r2SCAN+U run on MoO₅S (P4/n) finished: energy of formation = -1.6 eV per atom
DFT (r2SCAN) run on Li3AuAl4Te8 (P-4) finished: energy of formation = -0.7 eV per atom
DFT (r2SCAN) run on Mo₂MgO₇ (P2₁) finished: energy of formation = -2.3 eV per atom
hybrid DFT (HSE06) run on TaSiO4 (C2/m) finished: energy of formation = -2.7 eV per atom
r2SCAN+rVV10 run on Ta₅Se₈ (Pmma) finished: energy of formation = -0.9 eV per atom
r2SCAN+rVV10 run on BiNa₃Se₃ (P2₁3) finished: energy of formation = -1.0 eV per atom
DFT (r2SCAN) run on 3C-RuBaO₃ finished: energy of formation = -2.0 eV per atom
r2SCAN+rVV10 run on BiTeBr (P3m1) finished: energy of formation = -0.5 eV per atom [measured: formation enthalpy = -127.2 kJ/mol (298 K, from decomposition vapour pressure data)]
r2SCAN+U run on RaBa2Cu2O5 (Cmcm) finished: energy of formation = -2.1 eV per atom
r2SCAN+rVV10 run on BaGe₂Te₅ (Fd3̄m) finished: energy of formation = -0.5 eV per atom
DFT (r2SCAN) run on IrLaO₃ (Cmcm) finished: energy of formation = -2.2 eV per atom
DFT (PBEsol) run on Ca8Pd7Ag (Pm-3m) finished: energy of formation = -0.6 eV per atom